At the PET-OMAD-S (machine-learned potential) level, cubic perovskite BaNbO₃ (under 5 GPa) shows a volume of 13.2 Å^3/atom. As measured, BaNbO3 (Pm-3m) at ambient pressure has a volume of 13.18 Å³/atom (diffraction).

At the r2SCAN+SOC level, BaCu₂Sn (R-3m) shows a volume of 24.8 Å^3/atom.